Within DFT (r2SCAN), Ag2 Ba1 Ge1 S4 [#121] (remark: has imaginary modes) is found to have an electronic permittivity of 6.00, an ionic permittivity of 4.62, a refractive index of 2.45, a birefringence of 0.218, a reflectance below the gap of 0.177 and an electronic polarisability of 28.3 Å³ per formula unit.

Ag1 Co1 F6 [#2] was studied in hybrid DFT (HSE06), where its electronic permittivity equals 3.40, its refractive index equals 1.84, its birefringence equals 0.355, its reflectance below the gap equals 0.088 and its electronic polarisability equals 10.6 Å³ per formula unit.

Within r2SCAN and r2SCAN+rVV10, Ca3 S1 Se2 [#164] is found to have an electronic permittivity of 4.96, an ionic permittivity of 5.78, a refractive index of 2.23, a birefringence of 0.005, a reflectance below the gap of 0.145 and an electronic polarisability of 20.2 Å³ per formula unit.

Bi2(SO4)3 [C2/c] was studied in hybrid DFT (HSE06), where its electronic permittivity equals 2.70, its refractive index equals 1.64, its birefringence equals 0.032, its reflectance below the gap equals 0.059 and its electronic polarisability equals 25.3 Å³ per formula unit.

Within DFT (r2SCAN), half-Heusler TbNiSb is found to have an electronic permittivity of 16.9, an ionic permittivity of 2.97, a refractive index of 4.12, a birefringence of 0.000, a reflectance below the gap of 0.371 and an electronic polarisability of 12.8 Å³ per formula unit.

Within r2SCAN and r2SCAN+rVV10, PdGeSeS2 [C2/m] is found to have an electronic permittivity of 7.63, an ionic permittivity of 1.05, a refractive index of 2.76, a birefringence of 0.714, a reflectance below the gap of 0.219 and an electronic polarisability of 18.4 Å³ per formula unit.

Within hybrid DFT (HSE06), TmOI [P4/nmm] is found to have an electronic permittivity of 4.41, a refractive index of 2.10, a birefringence of 0.175, a reflectance below the gap of 0.126 and an electronic polarisability of 8.61 Å³ per formula unit.

Within hybrid DFT (HSE06), KSrAsO4·8H2O [#109] is found to have an electronic permittivity of 2.25, a refractive index of 1.50, a birefringence of 0.017, a reflectance below the gap of 0.040 and an electronic polarisability of 20.8 Å³ per formula unit.

Within hybrid DFT (HSE06), Ba1 Ge1 Hg1 Se4 [#40] is found to have an electronic permittivity of 6.03, a refractive index of 2.46, a birefringence of 0.360, a reflectance below the gap of 0.177 and an electronic polarisability of 31.3 Å³ per formula unit.

In2 Se2 Te2 Zn1 [#5] was studied in hybrid DFT (HSE06), where its electronic permittivity equals 7.47, its refractive index equals 2.73, its birefringence equals 0.121, its reflectance below the gap equals 0.216 and its electronic polarisability equals 34.5 Å³ per formula unit.

Within DFT (r2SCAN), Ga1 O6 Ta1 Ti1 [#102] (remark: has imaginary modes) is found to have an electronic permittivity of 5.48, a refractive index of 2.34, a birefringence of 0.149, a reflectance below the gap of 0.161, an electronic polarisability of 13.7 Å³ per formula unit and a highest polar longitudinal frequency of 823 cm-1.

In experiments on CsLiMoO4 (F-43m), the electronic permittivity is 2.468 (cubic, point group -43m, single crystal, prism coupling with Sellmeier fit). Within hybrid DFT (HSE06), CsLiMoO4 [F-43m] is found to have an electronic permittivity of 2.41, a refractive index of 1.55, a birefringence of 0.000, a reflectance below the gap of 0.047 and an electronic polarisability of 11.4 Å³ per formula unit.

Within hybrid DFT (HSE06), Be1 Cd3 O4 [#31] is found to have an electronic permittivity of 4.27, a refractive index of 2.07, a birefringence of 0.015, a reflectance below the gap of 0.121 and an electronic polarisability of 13.1 Å³ per formula unit.

MgIrF6 [R-3] was studied in r2SCAN and HSE06, where its electronic permittivity equals 2.40, its ionic permittivity equals 2.21, its refractive index equals 1.55, its birefringence equals 0.012, its reflectance below the gap equals 0.046 and its electronic polarisability equals 7.55 Å³ per formula unit.

Within DFT (r2SCAN), O4 Rb2 Zn3 [#15] is found to have an electronic permittivity of 3.59, an ionic permittivity of 5.95, a refractive index of 1.90, a birefringence of 0.040, a reflectance below the gap of 0.096 and an electronic polarisability of 15.4 Å³ per formula unit.

Experiment gives LiI (Fm-3m) a refractive index of 1.955 (at 589.3 nm). Experiment gives LiI (phase not stated) an electronic permittivity of 3.8 (from n squared). Within hybrid DFT (HSE06), wurtzite LiI is found to have an electronic permittivity of 3.06, a refractive index of 1.75, a birefringence of 0.009, a reflectance below the gap of 0.074 and an electronic polarisability of 6.24 Å³ per formula unit.